Calculated properties

Ca12IrPb4 (space group Im-3m) / a learned potential, on a structure that the potential relaxed and DFT didn't / volume by a learned potential, on a structure that it relaxed and DFT didn't 31.81 Å³ per atom / formation energy by a learned potential, on a structure that it relaxed and DFT didn't -0.337 eV per atom / energy above rivals by a learned potential, on a structure that it relaxed and DFT didn't 169 meV per atom
Ba2NiGe2 (space group C2/m) / a learned potential, on a structure that the potential relaxed and DFT didn't / volume by a learned potential, on a structure that it relaxed and DFT didn't 28.69 Å³ per atom / formation energy by a learned potential, on a structure that it relaxed and DFT didn't -0.511 eV per atom / energy above rivals by a learned potential, on a structure that it relaxed and DFT didn't 84 meV per atom
K2CaPdTeO6 (space group C2/c) / a learned potential, on a structure that the potential relaxed and DFT didn't / volume by a learned potential, on a structure that it relaxed and DFT didn't 14.35 Å³ per atom / formation energy by a learned potential, on a structure that it relaxed and DFT didn't -1.726 eV per atom / energy above rivals by a learned potential, on a structure that it relaxed and DFT didn't 58 meV per atom
BaTi26Tc27 (space group Pm-3m) / a learned potential, on a structure that the potential relaxed and DFT didn't / volume by a learned potential, on a structure that it relaxed and DFT didn't 14.94 Å³ per atom / formation energy by a learned potential, on a structure that it relaxed and DFT didn't -0.344 eV per atom / energy above rivals by a learned potential, on a structure that it relaxed and DFT didn't 98 meV per atom
Sc4HfTiC5 (space group Cm) / a learned potential, on a structure that the potential relaxed and DFT didn't / volume by a learned potential, on a structure that it relaxed and DFT didn't 13.60 Å³ per atom / formation energy by a learned potential, on a structure that it relaxed and DFT didn't -0.694 eV per atom / energy above rivals by a learned potential, on a structure that it relaxed and DFT didn't 83 meV per atom
ReIr3B2 (space group P63/mmc) / a learned potential, on a structure that the potential relaxed and DFT didn't / volume by a learned potential, on a structure that it relaxed and DFT didn't 11.70 Å³ per atom / formation energy by a learned potential, on a structure that it relaxed and DFT didn't -0.108 eV per atom / energy above rivals by a learned potential, on a structure that it relaxed and DFT didn't 134 meV per atom
In20Hf3N24 (space group P31m) / a learned potential, on a structure that the potential relaxed and DFT didn't / volume by a learned potential, on a structure that it relaxed and DFT didn't 15.60 Å³ per atom / formation energy by a learned potential, on a structure that it relaxed and DFT didn't -0.214 eV per atom / energy above rivals by a learned potential, on a structure that it relaxed and DFT didn't 83 meV per atom
Sc3C2 (space group Pnma) / a learned potential, on a structure that the potential relaxed and DFT didn't / volume by a learned potential, on a structure that it relaxed and DFT didn't 14.30 Å³ per atom / formation energy by a learned potential, on a structure that it relaxed and DFT didn't -0.468 eV per atom / energy above rivals by a learned potential, on a structure that it relaxed and DFT didn't 154 meV per atom
Zr6ON2 (space group P-31m) / a learned potential, on a structure that the potential relaxed and DFT didn't / volume by a learned potential, on a structure that it relaxed and DFT didn't 15.95 Å³ per atom / formation energy by a learned potential, on a structure that it relaxed and DFT didn't -1.522 eV per atom / energy above rivals by a learned potential, on a structure that it relaxed and DFT didn't 43 meV per atom
Nb12Si11B (space group Amm2) / a learned potential, on a structure that the potential relaxed and DFT didn't / volume by a learned potential, on a structure that it relaxed and DFT didn't 14.88 Å³ per atom / formation energy by a learned potential, on a structure that it relaxed and DFT didn't -0.580 eV per atom / energy above rivals by a learned potential, on a structure that it relaxed and DFT didn't 88 meV per atom
Cu7In2Sn4Sb2 (space group P-3m1) / a learned potential, on a structure that the potential relaxed and DFT didn't / volume by a learned potential, on a structure that it relaxed and DFT didn't 19.07 Å³ per atom / formation energy by a learned potential, on a structure that it relaxed and DFT didn't -0.008 eV per atom / energy above rivals by a learned potential, on a structure that it relaxed and DFT didn't 82 meV per atom
HfFeCo2 (space group Fm-3m) / a learned potential, on a structure that the potential relaxed and DFT didn't / volume by a learned potential, on a structure that it relaxed and DFT didn't 13.59 Å³ per atom / formation energy by a learned potential, on a structure that it relaxed and DFT didn't -0.188 eV per atom / energy above rivals by a learned potential, on a structure that it relaxed and DFT didn't 93 meV per atom
PrIrSi (space group P4/nmm) / a learned potential, on a structure that the potential relaxed and DFT didn't / volume by a learned potential, on a structure that it relaxed and DFT didn't 19.87 Å³ per atom / formation energy by a learned potential, on a structure that it relaxed and DFT didn't -0.935 eV per atom / energy above rivals by a learned potential, on a structure that it relaxed and DFT didn't 24 meV per atom
RbHf2W5Bi (space group P4/nmm) / a learned potential, on a structure that the potential relaxed and DFT didn't / volume by a learned potential, on a structure that it relaxed and DFT didn't 22.42 Å³ per atom / formation energy by a learned potential, on a structure that it relaxed and DFT didn't -0.073 eV per atom / energy above rivals by a learned potential, on a structure that it relaxed and DFT didn't 117 meV per atom
Ge (space group Cmmm) / a learned potential, on a structure that the potential relaxed and DFT didn't / volume by a learned potential, on a structure that it relaxed and DFT didn't 22.88 Å³ per atom / formation energy by a learned potential, on a structure that it relaxed and DFT didn't 0.159 eV per atom / energy above rivals by a learned potential, on a structure that it relaxed and DFT didn't 159 meV per atom; vs experiment: Ge (Fd-3m): volume = 22.64 Å³/atom (298 K, diffraction)
HfV2C2 (space group R-3m) / a learned potential, on a structure that the potential relaxed and DFT didn't / volume by a learned potential, on a structure that it relaxed and DFT didn't 11.67 Å³ per atom / formation energy by a learned potential, on a structure that it relaxed and DFT didn't -0.606 eV per atom / energy above rivals by a learned potential, on a structure that it relaxed and DFT didn't 136 meV per atom
AuReN2 (space group P63/mmc) / a learned potential, on a structure that the potential relaxed and DFT didn't / volume by a learned potential, on a structure that it relaxed and DFT didn't 11.53 Å³ per atom / formation energy by a learned potential, on a structure that it relaxed and DFT didn't 0.166 eV per atom / energy above rivals by a learned potential, on a structure that it relaxed and DFT didn't 190 meV per atom
ScNb4Si3 (space group I4/mcm) / a learned potential, on a structure that the potential relaxed and DFT didn't / volume by a learned potential, on a structure that it relaxed and DFT didn't 16.19 Å³ per atom / formation energy by a learned potential, on a structure that it relaxed and DFT didn't -0.671 eV per atom / energy above rivals by a learned potential, on a structure that it relaxed and DFT didn't 60 meV per atom
Ce3Sc2N6 (space group C2/m) / a learned potential, on a structure that the potential relaxed and DFT didn't / volume by a learned potential, on a structure that it relaxed and DFT didn't 15.05 Å³ per atom / formation energy by a learned potential, on a structure that it relaxed and DFT didn't -1.459 eV per atom / energy above rivals by a learned potential, on a structure that it relaxed and DFT didn't 255 meV per atom
HfTaC2 (space group P63/mmc) / a learned potential, on a structure that the potential relaxed and DFT didn't / volume by a learned potential, on a structure that it relaxed and DFT didn't 11.65 Å³ per atom / formation energy by a learned potential, on a structure that it relaxed and DFT didn't -0.903 eV per atom / energy above rivals by a learned potential, on a structure that it relaxed and DFT didn't 66 meV per atom
Zr2PTe2 (space group P-3c1) / a learned potential, on a structure that the potential relaxed and DFT didn't / volume by a learned potential, on a structure that it relaxed and DFT didn't 25.35 Å³ per atom / formation energy by a learned potential, on a structure that it relaxed and DFT didn't -1.238 eV per atom / energy above rivals by a learned potential, on a structure that it relaxed and DFT didn't 16 meV per atom
Mg3MoO6 (space group R3) / a learned potential, on a structure that the potential relaxed and DFT didn't / volume by a learned potential, on a structure that it relaxed and DFT didn't 10.38 Å³ per atom / formation energy by a learned potential, on a structure that it relaxed and DFT didn't -2.659 eV per atom / energy above rivals by a learned potential, on a structure that it relaxed and DFT didn't 58 meV per atom
LiCa2Mn3O8 (space group Pmc21) / a learned potential, on a structure that the potential relaxed and DFT didn't / volume by a learned potential, on a structure that it relaxed and DFT didn't 10.10 Å³ per atom / formation energy by a learned potential, on a structure that it relaxed and DFT didn't -2.378 eV per atom / energy above rivals by a learned potential, on a structure that it relaxed and DFT didn't 86 meV per atom
Al2Ti10Mo4N15 (space group I4/mmm) / a learned potential, on a structure that the potential relaxed and DFT didn't / volume by a learned potential, on a structure that it relaxed and DFT didn't 9.60 Å³ per atom / formation energy by a learned potential, on a structure that it relaxed and DFT didn't -1.326 eV per atom / energy above rivals by a learned potential, on a structure that it relaxed and DFT didn't 131 meV per atom